Simulation summary

[a hybrid's calculation of manganese's light (HSE06 ΔSCF on r2SCAN+U's structure, scaled to measurement)] Sr3In2Ge3O12 (Ia-3d): energy of Mn²⁺'s emission = 2.26 eV
[r2SCAN+rVV10] zinc iodide ZnI2 (#156): bulk modulus = 18 GPa
[r2SCAN+U+rVV10] sodium lithium iron oxide Na2Li3Fe5O10 (#33): largest atomic moment = 3.70 μB, magnetisation = 0.00 T, lead of parallel spins over the best other order = -267 meV per magnetic atom
[r2SCAN, with faces that a learned potential relaxed and DFT didn't] Nd-Mg-Ni compound Nd2MgNi2 (#127), face: (0 0 1): formation energy of a 5 nm particle, from slabs that a learned potential relaxed and DFT didn't = -0.043 eV per atom
[a learned potential, on a structure that the potential relaxed and DFT didn't] Na-Ca-Cd-Ga compound NaCa2Cd2Ga9 (#71): volume by a learned potential, on a structure that it relaxed and DFT didn't = 20.41 Å³ per atom, formation energy by a learned potential, on a structure that it relaxed and DFT didn't = -0.267 eV per atom, energy above rivals by a learned potential, on a structure that it relaxed and DFT didn't = 31 meV per atom
[DFT (r2SCAN)] GeOTh (#141): volume = 18.5 Å³/atom
[r2SCAN+rVV10] Mg4As2Te (Fd-3m), (311) surface (remark: perhaps lowered by a distortion): surface energy = 0.78 J/m2
[r2SCAN+rVV10] Al2MgSb4Si (#82): volume = 29.5 Å³/atom
[r2SCANh] Ag14In6Ga7RhO28 (P-3): density = 7.34 g/cm³
[DFT (r2SCAN)] BaPtSn2 (Cmcm): volume = 27.6 Å³/atom
[DFT (r2SCAN)] CaHf2N3OSc (#129): net moment = 0.00 μB/atom
[the study of a defect in HSE06 (with r2SCAN's lattice and size correction)] AgZn2AlTe4 (I-4), interstitial H: defect's donor level by HSE06, below the conduction-band bottom = 0.88 eV, defect's acceptor level by HSE06, above the valence-band top = 0.99 eV, defect's deepest level by HSE06, from the nearer band edge = 0.88 eV, formation energy of interstitial H⁺ at the valence-band top, from H2 gas, by HSE06 = 1.07 eV
[DFT (r2SCAN)] KBa3Sr4Ir4Ta4O24 (P-43m): density = 8.62 g/cm³, energy above competing phases = 26 meV/atom, cohesive energy = 6.16 eV/atom, states at Fermi level = 0.34 per eV per atom
[DFT (r2SCAN)] Hf-Nb-Co compound Hf3NbCo8 (#160): volume = 13.5 Å³/atom
[DFT-PBEsol] GeMoSb (110) surface (#129): surface energy = 0.83 J/m2
[DFT (r2SCAN)] PdSbSe (#198): density = 7.82 g/cm³, energy above competing phases = -71 meV/atom, cohesive energy = 3.50 eV/atom, states at Fermi level = 0.42 per eV per atom; vs lab value: density = 8.09 g/cm³ (milotaite, calculated from X-ray cell)
[the study of a defect in DD-RSH-CAM (with r2SCAN's lattice and size correction)] Al2N4SiZn (#8), missing N atom (v_N): anion vacancy's donor level below the conduction-band bottom, by DD-RSH-CAM = 1.44 eV, defect's acceptor level by DD-RSH-CAM, above the valence-band top = 4.95 eV, defect's deepest level by DD-RSH-CAM, from the nearer band edge = 1.45 eV
[r2SCAN with spin-orbit coupling, by independent particles and with the shift to HSE06's gap, where absorption reaches 1 per μm] potassium sodium copper selenide K3NaCu4Se4 (#164), gap: HSE06, wavelength: 589, thickness: 500: photon energy at which absorption reaches 1 per μm with spin-orbit coupling = 1.33 eV
[DFT (r2SCAN)] Fe2Co9Ru (P-3m1), (10-10) surface (remark: perhaps lowered by a distortion): surface energy = 2.64 J/m2
[r2SCAN, against HSE06's band edges] ScAlO3 (P63cm), O vacancy: defect's acceptor level, above the valence-band top = 5.72 eV
[DD-RSH-CAM] BNOSr (#2): calculated band gap by DD-RSH-CAM = 5.96 eV
[DFT (r2SCAN)] rutile O2Sn (#136): bulk modulus = 208 GPa; vs lab value: bulk modulus = 212.31 GPa (rutile, 298 K, adiabatic, Hill average from single-crystal constants, ultrasonic pulse)
[DFT (r2SCAN)] Rb3La2V3O12 (C2/c): calculated band gap = 4.11 eV
[the study of a defect in DD-RSH-CAM (with r2SCAN+rVV10's lattice and size correction)] InMgO5P (#2), interstitial H atom (H_i): interstitial hydrogen's donor level below the conduction-band bottom, by DD-RSH-CAM = 1.19 eV, defect's acceptor level by DD-RSH-CAM, above the valence-band top = 6.17 eV, defect's deepest level by DD-RSH-CAM, from the nearer band edge = 1.19 eV, formation energy of interstitial H⁺ at the valence-band top, from H2 gas, by DD-RSH-CAM = -4.05 eV